{"formula": "alpha-GeSe", "case": "2D sheet, 2-layer-thick film", "xc": "LDA", "calculated min. direct gap [eV]": 0.922, "experimental value": "GeSe (Pnma): smallest direct gap 1.52 eV (nanostructure, 4 layers, diffuse reflectance)"}